Calculated properties

1. tetragonal BaO$_3$Ti: rigid-ion Morse (force field) (remark: doubtful) Voigt–Reuss–Hill shear modulus 87.75 GPa, VRH Young's modulus 223.2 GPa, elastic stiffness constant C$_{11}$ 227.5 GPa, elastic stiffness constant C$_{12}$ 130.5 GPa, elastic stiffness constant C$_{44}$ 130.5 GPa, ν$_H$ 0.272; vs measured: shear modulus 67 GPa (tetragonal, polycrystal, 293 K), Young's modulus 118 GPa (ceramic, poled), C11 275 GPa, C12 108 GPa, C44 54.3 GPa (tetragonal, single crystal, constant electric field), Poisson's ratio 0.34 (ceramic, 298 K, about 99% dense, ultrasonic)
2. Ca$_6$O$_2$SiSn (space group Fm-3m): SevenNet-l3i5 (machine-learned potential) Voigt–Reuss–Hill shear modulus 35.44 GPa, VRH Young's modulus 89.23 GPa, highest Gamma-point phonon wavenumber of the calculated cell 298.6 1/cm, ΔH$_{mix}$ relative to Ca$_3$SiO (Imma) and Ca$_3$SnO (Imma) 8.817 meV/atom, ν$_H$ 0.259, polycrystalline longitudinal sound velocity 5.857 km/s
3. SiY$_3$ (space group Pnma): SevenNet-l3i5 (machine-learned potential) Voigt–Reuss–Hill shear modulus 19.72 GPa, VRH Young's modulus 53.01 GPa, ν$_H$ 0.344, polycrystalline longitudinal sound velocity 4.317 km/s, v$_t$ (polycrystal) 2.106 km/s, θ$_D$ from the mean sound velocity 233.3 K
4. IrO$_8$V$_2$W (space group Imm2): r2SCAN (remark: doubtful) Voigt–Reuss–Hill shear modulus 99.54 GPa, VRH Young's modulus 263.4 GPa, ν$_H$ 0.323, polycrystalline longitudinal sound velocity 6.915 km/s, v$_t$ (polycrystal) 3.537 km/s, θ$_D$ from the mean sound velocity 538.1 K
5. PdV$_4$ (space group Fmmm): PET-OMat-S (machine-learned potential) Voigt–Reuss–Hill shear modulus 40.75 GPa, VRH Young's modulus 113.5 GPa, ν$_H$ 0.392, polycrystalline longitudinal sound velocity 5.556 km/s, v$_t$ (polycrystal) 2.338 km/s, θ$_D$ from the mean sound velocity 328.0 K
6. Ir$_3$Sc$_4$ (space group R-3m): PET-OMat-S (machine-learned potential) Voigt–Reuss–Hill shear modulus 45.30 GPa, VRH Young's modulus 121.5 GPa, elastic stiffness constant C$_{11}$ 189.4 GPa, elastic stiffness constant C$_{12}$ 95.50 GPa, elastic stiffness constant C$_{13}$ 102.9 GPa, elastic stiffness constant C$_{33}$ 166.5 GPa
7. Os$_2$SSb$_2$Te (space group P-1): PET-MAD-S 1.6 (machine-learned potential) Voigt–Reuss–Hill shear modulus 89.69 GPa, VRH Young's modulus 219.1 GPa, highest Gamma-point phonon wavenumber of the calculated cell 395.1 1/cm, ΔH$_{mix}$ relative to OsSbTe (P21/c) and OsSbS (P21/c) 54.12 meV/atom, ν$_H$ 0.221, polycrystalline longitudinal sound velocity 4.898 km/s
8. Pt2CuZn (space group R-3m): MACE-MPA-0 (machine-learned potential) Voigt–Reuss–Hill shear modulus 58.07 GPa, VRH Young's modulus 157.4 GPa, elastic stiffness constant C$_{11}$ 266.6 GPa, elastic stiffness constant C$_{12}$ 127.4 GPa, elastic stiffness constant C$_{13}$ 140.1 GPa, elastic stiffness constant C$_{33}$ 290.1 GPa
9. Ag$_2$CoCu$_2$ (space group I4/mmm): EAM (force field) Voigt–Reuss–Hill shear modulus 36.48 GPa, VRH Young's modulus 99.31 GPa, elastic stiffness constant C$_{11}$ 170.8 GPa, elastic stiffness constant C$_{12}$ 73.26 GPa, elastic stiffness constant C$_{13}$ 111.5 GPa, elastic stiffness constant C$_{33}$ 140.4 GPa
10. Bi$_2$PtSe (space group R-3m): SevenNet-0 (machine-learned potential) (remark: doubtful: it relaxed to a cell whose proportions differ from the given one's by over 8%) Voigt–Reuss–Hill shear modulus 7.34 GPa, VRH Young's modulus 21.14 GPa, elastic stiffness constant C$_{11}$ 70.06 GPa, elastic stiffness constant C$_{12}$ 49.77 GPa, elastic stiffness constant C$_{13}$ 54.78 GPa, elastic stiffness constant C$_{33}$ 70.46 GPa
11. Cu$_2$SnSr (space group R-3m): PET-MAD-S 1.6 (machine-learned potential) Voigt–Reuss–Hill shear modulus 26.61 GPa, VRH Young's modulus 69.08 GPa, elastic stiffness constant C$_{11}$ 129.3 GPa, elastic stiffness constant C$_{12}$ 57.47 GPa, elastic stiffness constant C$_{13}$ 21.23 GPa, elastic stiffness constant C$_{33}$ 81.38 GPa
12. GeHg$_2$P$_4$Si (space group I-4): HSE06 Voigt–Reuss–Hill shear modulus 45.14 GPa, VRH Young's modulus 113.7 GPa, elastic stiffness constant C$_{11}$ 121.3 GPa, elastic stiffness constant C$_{12}$ 56.17 GPa, elastic stiffness constant C$_{13}$ 59.94 GPa, elastic stiffness constant C$_{33}$ 113.5 GPa